Simulation summary

GAM gives CrP2Se6 [R3] ((0001) in-plane biaxial strain of -3%) a magnetic moment of 0.23 μB per atom. MACE-MPA-0 (machine-learned potential) gives Mn2Co3Au3 [Pmmm] a lowest optical phonon at the zone centre (negative if imaginary) of 74.35 cm⁻¹. r²SCAN gives Co2C (dicobalt carbide) [Pnnm] (-2.25% uniaxial deformation along [100]) a calculated band gap of 0.00 eV. HSE06 predicts that alpha-NiMoO4 [C2/m] (+2.4% biaxial strain in the (100) plane) has a lattice constant a of 9.458 Å, a lattice constant b of 8.995 Å, a lattice constant c of 7.813 Å, a density of 4.830 g/cm³, a mean distance to the nearest neighbour of 1.828 Å and a shortest distance from Ni to its first shell of neighbours of 2.017 Å. As measured, NiMoO4 (C2/m) has a = 9.566, b = 8.734, c = 7.649 Å (single crystal, 298 K, X-ray diffraction, on the paper's own axes). WC gives Li2CdSiS2Te2 [C2] a hole mass (harmonic mean over directions) of 1.132 m_e. PBEsol predicts that KNbO3 [Amm2] (at 2.5 GPa) has a calculated band gap of 1.86 eV. PBEsol predicts that Sr2RuCoO6 [C2/m] (remark: doubtful) has a reflectance at 589 nm of 37.70 % and an extinction coefficient at 589 nm of 1.862. PBEsol predicts that Rh4Fe [R-3m] (at 8 GPa) has a volume of 12.8 Å³ per atom. LDA gives Fe2Pd9Cu [P4/mmm] a density of states within about 0.4 eV of the Fermi level of 1.033 states/eV per atom, a spin polarisation near the Fermi level of -30.95 % and a largest spin moment on one atom of 3.104 μB. MACE-MPA-0 (machine-learned potential) gives ZrPd3Ge4 [Pm] (remark: doubtful: it relaxed to a cell whose proportions differ from the given one's by over 8%; without LO-TO splitting) a highest zone-center phonon of 199 cm⁻¹. TPSS gives Y2Ga2Sn2N [I4/mmm] a density of states within about 0.2 eV of the Fermi level of 0.357 states/eV per atom. vdW-DF-cx predicts that Pt2In3 [P-3m1] has a density of states within about 0.2 eV of the Fermi level of 0.258 states/eV per atom. r²SCAN predicts that IrAgCu2Co4 [P3m1] has a density of 10.38 g/cm³, a mean distance to the nearest neighbour of 2.418 Å, a lattice constant a of 4.013 Å, a lattice constant c of 7.599 Å and a mean distance from the Co site to its first shell of neighbours of 2.711 Å. PBEsol gives CuAgSbO3 [Pc] (at 5 GPa) a calculated band gap of 1.25 eV. PBEsol predicts that MnPtSi2 [P21] has a magnetic moment of 0.26 μB per atom. r²SCAN gives Ga3Al5Sb7As [R3m] a density of 4.638 g/cm³, a mean distance to the nearest neighbour of 2.626 Å, a lattice constant a of 4.318 Å, a lattice constant c of 84.58 Å and a mean distance from the Sb site to its 4 nearest neighbours of 2.656 Å. HSE06 predicts that In2VF6 [C2/m] has a largest spin moment on one atom of 1.048 μB. HSE06 predicts that RaMnTeO6 [P312] (at 4 GPa) has a calculated band gap of 3.77 eV. GFN1-xTB (tight binding) predicts that Ga3AlAs4 [Cm] has a volume of 23.4 Å³ per atom. WC predicts that NaBrF [I4/mmm] has an electron effective mass of 0.68 electron masses. r²SCAN predicts that URhIn [P-62m] ((0001) in-plane biaxial strain of +1%) has a calculated band gap of 0.00 eV. PET-OMat-S (machine-learned potential) predicts that Ca2IrPdZn [Imm2] has a shear modulus (Hill average) of 31.85 GPa, a Young's modulus (Hill average) of 83.60 GPa, a Poisson's ratio (Hill average) of 0.312, a longitudinal speed of sound in a polycrystal of 4.085 km/s, a transverse speed of sound in a polycrystal of 2.134 km/s and an elastic Debye temperature of 257.3 K. PBEsol predicts that MnRuP [P-62m] (remark: not the ground state) has a volume of 12.8 Å³ per atom. MACE-MPA-0 (machine-learned potential) predicts that Ga3Al2PSb4 [R3m] has a shear modulus (Hill average) of 26.68 GPa, a Young's modulus (Hill average) of 68.79 GPa, an elastic constant C11 of 94.52 GPa, an elastic constant C12 of 36.96 GPa, an elastic constant C13 of 30.19 GPa and an elastic constant C33 of 106.0 GPa. SevenNet-0 (machine-learned potential) predicts that TiMo2TaSi4 [Pmm2] ((100) in-plane biaxial strain of -2.4%) has a volume of 15.3 Å³ per atom. r2SCAN+SOC predicts that ZrMo2C2 [Immm] has a volume of 13.4 Å³ per atom. PET-MAD-S 1.6 (machine-learned potential) gives ZnSnH6 [R-3] (remark: doubtful) a shear modulus (Hill average) of 30.43 GPa, a Young's modulus (Hill average) of 77.04 GPa, an elastic constant C11 of 93.26 GPa, an elastic constant C12 of 30.81 GPa, an elastic constant C13 of 40.63 GPa and an elastic constant C33 of 83.05 GPa. r²SCAN gives Tl4WO5 [I4] a formation energy of -1.43 eV per atom. LAK gives Ba2Ag2ZrSe4S [Cm] (remark: doubtful: it includes the strain energy of another functional's geometry) a formation energy of -1.46 eV per atom. r²SCAN gives NbNi3 [P63/mmc] a lattice constant a of 5.092 Å, a lattice constant c of 4.290 Å, a density of 9.274 g/cm³ and a mean distance to the nearest neighbour of 2.499 Å. SevenNet-0+D3(BJ) (machine-learned potential) predicts that In2BiAs [P-4m2] (with the lattice vectors of In2BiSb) has an elastic constant C44 of 12.72 GPa, a Poisson's ratio (Hill average) of 0.304, a longitudinal speed of sound in a polycrystal of 2.597 km/s, a transverse speed of sound in a polycrystal of 1.379 km/s and an elastic Debye temperature of 138.0 K. LDA gives V4Cr [R-3m] ([0001] axis strained by -3%, remaining dimensions unchanged) a density of states within about 0.2 eV of the Fermi level of 1.417 states/eV per atom.